formula  symmetry  case  measured  functional  remark  result
SbTeI  P3m1  -  SbTeI (C2/m): formation enthalpy -55.9 kJ/mol (at 298 K, by electromotive force measurements)  r2SCAN+rVV10  -  formation energy -0.26 eV/atom
monoclinic Li2YMn2Zr2N6H  Cm, no. 8  -  -  r2SCAN  -  volume 11.4 Å³/atom
orthorhombic yttrium gold oxide (YAuO3)  Pbcm, no. 57  -  -  the learned potential PET-MAD, at its own relaxed structure and not DFT's  -  volume in a learned potential, at its own relaxed structure 13.47 Å³ per atom; formation energy in a learned potential, at its own relaxed structures -2.094 eV per atom; energy above rivals in a learned potential, at its own relaxed structures -25 meV per atom
orthorhombic CmSBr  Pmmn, no. 59  -  -  r2SCAN+rVV10  -  density 6.59 g/cm³; energy above competing phases 49 meV/atom; cohesive energy 5.05 eV/atom
cubic KBaNbMoO6  P-43m, no. 215  -  -  r2SCAN  -  shear modulus 113 GPa; Young's modulus 281 GPa
Eu2MoO4  Pbca  -  -  r2SCAN+U  -  volume 14.4 Å³/atom
orthorhombic cadmium beryllium selenide (CdBeSe2)  Pna21, no. 33  -  -  r2SCAN+rVV10  -  magnetic moment 0.00 μB/atom
IrWSe5  P-1  -  -  r2SCAN+rVV10  -  density 8.60 g/cm³; energy above competing phases 54 meV/atom; cohesive energy 4.62 eV/atom; states at Fermi level 0.21 per eV per atom
Fe5Al4  I4/mmm  (301) surface  -  r2SCAN  -  surface energy 1.70 J/m2
Sr4ZnO5  Pmc21  no spin  -  r2SCAN  -  formation energy -2.70 eV/atom
hexagonal chromium niobium nitride (CrNb14N15)  P-62m, no. 189  double counting: following, bands: pbesol, kelvin: 600  -  PBEsol+DMFT at 600 K, paramagnetic  -  paramagnet's gap by DMFT 0.0 eV; mass enhancement by DMFT 2.03; electronic heat capacity coefficient γ by DMFT, per formula unit 61.8 mJ/(mol K²); lasting local moment by DMFT 1.68 μB; instantaneous local moment by DMFT 2.47 μB
monoclinic gallium ruthenium oxide (Ga2RuO6)  P21/c, no. 14  -  -  r2SCAN  -  volume 11.3 Å³/atom
monoclinic copper molybdenum oxide (CuMoO4)  C2/c, no. 15  -  CuMoO4 (P-1): formation enthalpy -225 kcal/mol, or -1.63 eV/atom (298 K)  r2SCAN+U  -  formation energy -1.50 eV/atom
monoclinic gallium carbide (Ga2C)  C2, no. 5  -  -  r2SCAN  -  formation energy 0.03 eV/atom
orthorhombic nickel gallium molybdenum oxide (NiGaMoO4)  Imma, no. 74  -  -  r2SCAN+U  -  theoretical band gap 2.38 eV
trigonal barium manganese fluoride (Ba2Mn2F11)  P32, no. 145  -  -  r2SCAN+U  the magnetic order is undecided  magnetic moment 0.47 μB/atom
BiRuO3  Cc  -  -  r2SCAN  -  shear modulus 51 GPa; Young's modulus 136 GPa
monoclinic platinum chromium oxide (Pt2CrO7)  P21/c, no. 14  -  -  r2SCAN+rVV10  -  density 8.71 g/cm³; energy above competing phases 57 meV/atom; cohesive energy 4.62 eV/atom; states at Fermi level 0.30 per eV per atom
monoclinic bismuth zinc rhodium oxide (BiZn2RhO5)  P21/m, no. 11  -  -  r2SCAN+rVV10  -  magnetic moment 0.00 μB/atom
marcasite-type MnSb2  Pnnm  -  -  r2SCAN  -  magnetic moment 0.00 μB/atom
monoclinic Th2C2Sb  C2/c, no. 15  -  -  r2SCAN  -  magnetic moment 0.00 μB/atom
triclinic thallium nickel indium iodide (TlNiInI6)  P-1, no. 2  -  -  r2SCAN+U  -  density 4.53 g/cm³; energy above competing phases 15 meV/atom
triclinic KCu2Cl4F  P-1, no. 2  -  -  r2SCAN  -  volume 23.6 Å³/atom
tetragonal Cu10ZnAl7Ti2Se20  I-4, no. 82  -  -  r2SCAN  -  formation energy -0.74 eV/atom